| crystal | space group | system | theory | remark | result | experiment |
|---|---|---|---|---|---|---|
| rutile SnO2 | P42/mnm | +3.6% biaxial strain in the (001) plane | rigid-ion Morse (force field) | without LO-TO splitting | highest optical phonon frequency at Γ 779 cm⁻¹ | unstrained SnO2 (P42/mnm): highest zone-centre phonon = 781 cm⁻¹ (Raman) |
| anti-Ruddlesden-Popper Ca4Sb2O | I4/mmm | - | PBEsol | - | heat of formation -1.68 eV/atom | - |